DFT results

* orthorhombic ZnSiN2 [Pna21]: r2SCAN theoretical Kane energy at the minimum direct band gap 2.26 eV
* Ba₂SiTe₄ [No. 11]: HSE06 theoretical energy gap 1.86 eV
* K₂TlGdI₆ [No. 5]: r2SCAN+rVV10, at 0 K, by one route spontaneous polarization 4.9 μC cm⁻²
* NaSbTe₂ [No. 166]: r2SCAN+rVV10 G 20 GPa, Young's modulus 51 GPa
* In₆TeO₁₂ [No. 148]: DD-r2SCANH with spin-orbit coupling theoretical energy gap 3.88 eV
* HfNbInC(101̄1) surface [No. 164]: r2SCAN surface energy σ 2.05 J/m2
* FeCrWO6 [P42nm], temperature: 300, mass of: W, mass: 127.6: Boltzmann equation in PET-OMat, on a structure that the potential relaxed and DFT didn't, with W's mass set to 127.6 wave-like tunneling fraction of κL at 300 K from the Boltzmann transport equation with a machine learning potential and one element's atomic mass altered 2.66 %, proportion of heat-carrying phonon scattering due to 4-phonon interactions at 300 K (Peierls-Boltzmann equation, machine-learning force field, one element assigned a different mass) 2.5 %, κ-weighted median phonon MFP at 300 K with mass substitution on one element (Boltzmann transport, ML force field) 61.5 nm, a-axis lattice thermal conductivity at 300 K (BTE, machine-learned potential, atomic mass of one element modified) 13.89 W m-1 K-1, lattice thermal conductivity along the b axis at 300 K from the Boltzmann transport equation using a machine-learning potential with the atomic mass of one element changed 13.89 W m-1 K-1, κ_lat,c (300 K, BTE, ML potential, mass substitution on one element) 15.21 W m-1 K-1
* ordered Mg₀.₅Cd₀.₂₅Zn₀.₂₅Se [No. 121]: r2SCAN+rVV10 crystal density 4.39 g/cm3, energy relative to competing phases 20 meV/atom, cohesive energy (E_coh) 3.29 eV/atom
* PrIr3B2 [P6/mmm]: isotropic Eliashberg theory in PBEsol superconducting Tc within the isotropic approximation to Eliashberg theory 3.2 K
* Hg₃TiS₂F₆ [No. 164]: r2SCAN+U+rVV10 magnetic moment 0.00 μ_B/atom
* Ba₂YBiO₆ [No. 148]: r2SCAN theoretical direct band gap 2.75 eV
* ZrVSi [No. 129]: r2SCAN, from the Fermi surface mean plasma frequency 3.35 eV
* moncheite (PtTe₂): r2SCAN G 26 GPa, Young's modulus 65 GPa
* CCTO (CaCu₃Ti₄O₁₂): r2SCAN+U mean atomic volume 10.1 Å^3/atom; vs expt.: volume = 10.01 Å³/atom (diffraction)
* Zn₃BeS₄ [No. 160]: perturbation theory (r2SCAN) ε_inf specified in the AMSET settings 5.3
* SnS₂ [No. 122]: Kwant, on bands from HSE06 with spin-orbit coupling (remark: or less) J_peak (forward tunnelling) -6 log₁₀ of A/cm²